crystal	space group	case	method	remark	volume per atom [Å³ per atom]	observed
spinel mercury chromium sulfide	-	-1% uniaxial strain along [001]	PBEsol	-	18.7	-
Mo₂STe₃	No. 44	-1% biaxial strain in the (010) plane	optB88-vdW	-	25.1	-
ScInAlN₃	No. 8	-3.6% biaxial strain in the (001) plane	PET-MAD-S 1.6+D3(BJ) (machine-learned potential)	-	10.7	-
Ti₂C (dititanium carbide)	No. 227	-	PBEsol	-	13.0	-
ilmenite-type manganese metagermanate	No. 148	at 15 GPa	SevenNet-l3i5 (machine-learned potential)	-	10.1	MnGeO3 (Pbca) at ambient pressure: volume = 12.07 Å³/atom (diffraction)
BeSc₂P₂Te	No. 187	-	PBEsol	-	23.4	-
B2 RuAl	Pm-3m	at 12 GPa	PBE	-	12.9	RuAl (Pm-3m) at ambient pressure: volume = 13.39 Å³/atom (diffraction)
MgCoO₂	No. 31	+1% biaxial strain in the (010) plane	PBEsol	-	11.7	-
CaMgNH	No. 109	-	LDA	-	12.9	-
WMoS₄	No. 160	-	GFN1-xTB (tight binding)	doubtful: it relaxed to a cell whose proportions differ from the given one's by over 8%	17.2	-
B1 silver chloride	-	-3% biaxial strain in the (110) plane	PBE+D3(BJ)	-	20.8	unstrained AgCl (Fm-3m): volume = 21.33 Å³/atom (diffraction)
Hf₂ZrS₅Se	No. 156	+0.75% biaxial strain in the (0001) plane	PBE+D3(BJ)	-	22.3	-
Ni₃Pb₂S₂	No. 166	-	LDA	-	16.5	volume = 17.51 Å³/atom (diffraction)
half-Heusler TiPtGe	F-43m	-	rSCAN	-	17.5	-
BaZnF4	R-3m	-	PBEsol	-	14.8	BaZnF4 (Cmc21): volume = 14.85 Å³/atom (295 K, diffraction)
CoAu₂Cu₃	No. 10	-	PBE	-	13.9	-
CdTi2SiO6	P-3m1	-	PET-OMat-S (machine-learned potential)	-	11.7	-
perovskite barium stannate	-	-	PBEsol	-	14.0	volume = 13.87 Å³/atom (diffraction)
TaNbSb₂O₁₀	No. 6	-	PET-MAD-S 1.6 (machine-learned potential)	-	13.7	-
CdZn3Se4	Amm2	-	SevenNet-l3i5 (machine-learned potential)	-	26.5	-
rutile SnO2	P42/mnm	+2% biaxial strain in the (001) plane	rigid-ion Morse (force field)	-	12.3	unstrained SnO2 (P42/mnm): volume = 11.91 Å³/atom (diffraction)
RbKMn2F10	Pmc21	-	PBE+U	-	16.0	-
TaW₂	No. 69	-0.75% biaxial strain in the (001) plane	LDA	-	15.8	-
wurtzite AlN	P63mc	+1% uniaxial strain along [0001]	MEAM (force field)	-	10.5	unstrained AlN (P63mc): volume = 10.43 Å³/atom (diffraction)
MnPtTe2	Imm2	+1.2% biaxial strain in the (001) plane	PET-OMat-S (machine-learned potential)	-	22.5	-
CsGeClI₂	No. 47	-	PBE	-	39.1	-
CdZn₄Se₅	No. 119	-3% biaxial strain in the (100) plane	PET-OMAD-S (machine-learned potential)	-	22.7	-
NaBaTiBiO6	F-43m	-2% uniaxial strain along [001]	PBEsol	-	13.2	-
Hg₃Zn₃SeTe₅	No. 156	+1% biaxial strain in the (0001) plane	PET-OMAD-S (machine-learned potential)	-	30.7	-
Ba2CuH6	Cmce	-	PBEsol	-	13.1	-
Zn₅Pb	No. 155	-	PET-OMAD-S (machine-learned potential)	-	18.2	-
CSi₅	No. 156	-	PBE	-	17.0	-